Computed values

As measured, MgIn2S4 (Fd-3m) has a volume of 21.80 Å³/atom (diffraction). When MgIn2S4 in R-3m, #166 is calculated with PET-OMat-S+D3(BJ) (machine-learned potential), the volume per atom is 23.6 Å³ per atom. When massicot (PbO) (under 3 GPa) is calculated with v2-sregTM, the hole conductivity effective mass (directional harmonic mean) is 1.783 m0. We ran DFT-HSE06 on Al3SbO7 in R3m, #160 and found that its theoretical energy gap is 4.04 eV. When GeTeF6 in R-3, #148 is calculated with DFT-PBEsol, the average electron effective mass is 0.32 m0. We ran DFT-r2SCAN on Sr2AgAuBi2 in P-4m2, #115 (ε_[100] = +1%, uniaxial) and found that its DOS near E_F (about ±0.2 eV) is 0.056 states/eV per atom, its elastic strain energy is 0.418 meV atom⁻¹ and its σ_uniaxial (tensile > 0) is 0.437 GPa. We ran v2-sregTM on perovskite-type YRh3B and found that its DOS near E_F (about ±0.2 eV) is 0.701 states/eV per atom. In the lab, BiOBr (layered BiOBr, P4/nmm) shows a refractive index of 2.2 (nanostructure, at 1550 nm, in the basal plane, spectral ellipsometry). We ran evGW0@r²SCAN on matlockite-type BiOBr ((001) in-plane biaxial strain of -1.5%) and found that its energy at which optical absorption first reaches 10 per micrometre is 5.223 eV, its reflectance at 589 nm is 16.52 %, its real refractive index (589 nm) is 2.370, its imaginary part of the refractive index at 589 nm is 0.000, its real refractive index (193 nm) is 3.372 and its imaginary part of the refractive index at 193 nm is 1.637. When Zn6InO8 in Fm-3m is calculated with DFT-HSE06 (remark: doubtful: it includes the strain energy of another functional's geometry), the ΔE_f is -1.12 eV atom⁻¹. When InGa2Al3As6 in P3m1, #156 (+1.6% uniaxial deformation along [11-20], cell otherwise fixed) is calculated with DD-r²SCANH, the theoretical lowest direct band-gap energy E_dir is 1.272 eV. When BaPbTaNbO6 in F-43m, #216 is calculated with DFT-HSE06 (remark: doubtful: it includes the strain energy of another functional's geometry), the ΔE_f is -2.45 eV atom⁻¹. When Be2CuGaTe4 in I-42m is calculated with DFT-r2SCAN, the bulk modulus B_0 is 57 GPa. In experiments on Al2O3 (C2/m), the volume is 9.37 Å³/atom (diffraction). We ran MACE-MPA-0 (machine-learned potential) on θ-Al2O3 in C2/m and found that its volume per atom is 9.7 Å³ per atom.